DFT results

TiPtAl2 (Fm-3m) | PET-OMat-S (machine-learned potential) | longitudinal sound speed in the polycrystalline material 4.854 km/s | polycrystalline shear wave velocity 2.238 km/s | Debye temperature from elastic wave velocities 303.1 K
ErYAgCd (F-43m) | PET-OMat-S (machine-learned potential) | longitudinal sound speed in the polycrystalline material 3.459 km/s | polycrystalline shear wave velocity 1.811 km/s | Debye temperature from elastic wave velocities 206.6 K
L12 LaSn3 | PET-OMAD-S (machine-learned potential) | longitudinal sound speed in the polycrystalline material 3.228 km/s | polycrystalline shear wave velocity 1.462 km/s | Debye temperature from elastic wave velocities 164.4 K [lab value: Debye temperature = 205 K (calorimetric, experimental value quoted from Bucher et al.)]
β-GaN | PBE+D3 | longitudinal sound speed in the polycrystalline material 7.263 km/s | polycrystalline shear wave velocity 4.152 km/s | Debye temperature from elastic wave velocities 604.8 K [lab value: GaN (P63mc): longitudinal speed of sound = 7.799 km/s (single crystal, average of measured single-crystal elastic constants), transverse speed of sound = 4.44 km/s (from the single-crystal elastic constants), Debye temperature = 600 K (298 K)]